Calculated properties

CdBeGe2As4 [I-4], ε_[001] = -1%, uniaxial | HSE06 | calculated direct band gap 1.155 eV | E_strained − E_unstrained 0.559 meV/atom | uniaxial stress (+ tensile, − compressive) -0.791 GPa
GeSi5 [Imm2], ε_[010] = -0.75%, uniaxial | PBEsol | calculated direct band gap 0.899 eV
KAgZrF6 [P312], at 20 GPa | HSE06 | calculated direct band gap 4.537 eV
Ga2AlSbTe3 [Cm], on the lattice of Ga2AlAsTe3 | r2SCAN+SOC | calculated direct band gap 0.524 eV
AcKTe2 [P6_3/mmc] | HSE06 | calculated direct band gap 2.903 eV
Sr2Ag2PAs [P-6m2], at 3 GPa | r2SCAN+D4 | calculated direct band gap 0.512 eV
SrCuSF [P4/nmm] | HSE06 | calculated direct band gap 2.826 eV [measured: band gap 3.1 eV]
PbLi2GeSe4 [I-42m] | rev-vdW-DF2 | calculated direct band gap 1.675 eV
Al4In2P3Sb3 [P3m1], under biaxial strain of -1% in the (11-20) plane | HSE06 | calculated direct band gap 0.293 eV | E_strained − E_unstrained 2.284 meV/atom | mean in-plane stress (negative in compression) -1.380 GPa
MgBa4S5 [R-3m] | mBEEF | calculated direct band gap 3.100 eV
Li2ClBr [P-4m2], at 2 GPa | DD-r2SCANH | calculated direct band gap 8.558 eV
AlTlCu2S4 [I-42m] | r2SCAN (remark: doubtful: the gap is so narrow that the bands may be crossed or inverted) | calculated direct band gap 0.021 eV